{"formula": "TiS₃", "sg": "P2₁/m, #11", "case": "-1.5% (001) biaxial strain", "xc": "PBE+D3(BJ)", "lattice parameter along the a axis [Å]": 4.824, "unit cell dimension b [Å]": 3.324, "lattice parameter c [Å]": 8.719, "density ρ [g/cc]": 3.447, "avg. NN distance rNN [Å]": 2.245, "shortest Ti–neighbor distance in the first coordination shell [Å]": 2.445, "experiment": "TiS3 (P21/m): a = 4.968, b = 3.401, c = 8.81 Å (295 K, powder X-ray diffraction, on the paper's own axes); unstrained TiS3 (P21/m): density = 3.25 g/cm³ (x-ray)"}
{"formula": "InGaSSe", "sg": "P3m1, #156", "xc": "PBE+D3(BJ)", "lattice parameter along the a axis [Å]": 3.814, "lattice parameter c [Å]": 16.10, "density ρ [g/cc]": 4.840, "avg. NN distance rNN [Å]": 2.505}
{"formula": "V₅GaC₂", "sg": "I4/mcm, #140", "xc": "PBE", "lattice parameter along the a axis [Å]": 5.787, "lattice parameter c [Å]": 10.64}
{"formula": "HfZrTiN₃", "sg": "I4mm, #107", "xc": "PBEsol", "lattice parameter along the a axis [Å]": 3.140, "lattice parameter c [Å]": 13.32, "density ρ [g/cc]": 9.091, "avg. NN distance rNN [Å]": 2.170, "shortest Hf–neighbor distance in the first coordination shell [Å]": 2.120, "distance from hafnium to the furthest atom in its first coordination sphere [Å]": 2.281}
{"formula": "HgZn3S4", "sg": "Pm", "case": "+3% biaxial strain in the (010) plane", "xc": "r2SCAN", "lattice parameter along the a axis [Å]": 6.601, "unit cell dimension b [Å]": 3.781, "lattice parameter c [Å]": 6.981, "density ρ [g/cc]": 5.003, "avg. NN distance rNN [Å]": 2.384, "shortest Zn–neighbor distance in the first coordination shell [Å]": 2.331}
{"formula": "HfZr2NbO8", "sg": "P-4m2", "case": "+3% biaxial strain in the (110) plane", "xc": "PBEsol", "lattice parameter along the a axis [Å]": 3.593, "lattice parameter c [Å]": 10.53, "density ρ [g/cc]": 7.117, "avg. NN distance rNN [Å]": 2.056, "shortest Zr–neighbor distance in the first coordination shell [Å]": 2.065, "distance from zirconium to the furthest atom in its first coordination sphere [Å]": 2.068}
{"formula": "PbSnPF", "sg": "Amm2, #38", "xc": "PBEsol", "lattice parameter along the a axis [Å]": 3.750, "unit cell dimension b [Å]": 3.742, "lattice parameter c [Å]": 12.72, "density ρ [g/cc]": 6.995, "avg. NN distance rNN [Å]": 2.614, "shortest P–neighbor distance in the first coordination shell [Å]": 2.499}
{"formula": "Pt₆GaBi", "sg": "P4/mmm, #123", "xc": "r2SCAN", "lattice parameter along the a axis [Å]": 4.040, "lattice parameter c [Å]": 8.004, "density ρ [g/cc]": 18.42, "avg. NN distance rNN [Å]": 2.769}